DFT results

compound	space group	case	theory	result	experiment
trigonal LuMgAlC₂	P3m1	-	r2SCAN	electron band mass 0.37 mₑ	-
tetragonal Y₂Cu₂In	P4/mbm	-	PBE	computed bandgap energy 0.00 eV	-
trigonal CsAg₃O₂	P3̄m1	-	r2SCAN	volume per atom 25.3 Å^3/atom	-
cubic CaPdBi	F4̄3m	-	r2SCAN	formation enthalpy -0.78 eV per atom	-
orthorhombic stannous chloride	Pnma	-	the Bethe-Salpeter equation (on r²SCAN's bands)	Eb^BSE (lowest singlet exciton) 0.464 eV; splitting between the lowest singlet and the lowest bright exciton 269 meV; exciton singlet–triplet splitting 351.3 meV	-
rhombohedral BaZn₃V₂O₈(OH)₂	R3̄m	-	r2SCAN	volume per atom 11.8 Å^3/atom	volume 12.01 Å³/atom (293 K, diffraction)
zircon-type LuPO4	I41/amd	temperature: 300	Boltzmann equation in PET-MAD, on a structure that the potential relaxed and DFT didn't	mean lattice thermal conductivity κL at 300 K (BTE, machine learning potential) 12.55 W m-1 K-1; κL along the highest-κL direction (BTE, MLIP, 300 K) 16.63 W m-1 K-1; lowest directional lattice thermal conductivity at 300 K from the Boltzmann transport equation with a machine-learning interatomic potential 10.51 W m-1 K-1; κL,max/κL,min at 300 K (MLIP, BTE) 1.58; mean lattice contribution to the thermal conductivity at 300 K with all elements monoisotopic (Boltzmann equation, machine-learnt potential) 12.56 W m-1 K-1; mean ratio of phonon linewidth to phonon frequency at 300 K from the Boltzmann equation with MLIP force constants 1.3 %	thermal conductivity 11.97 W/(m K) (polycrystal, 98% dense, 293 K, from thermal diffusivity and specific heat)
Sr2Ca2SnS5	C2	-	r2SCAN	net magnetic moment μ 0.00 μB per atom	-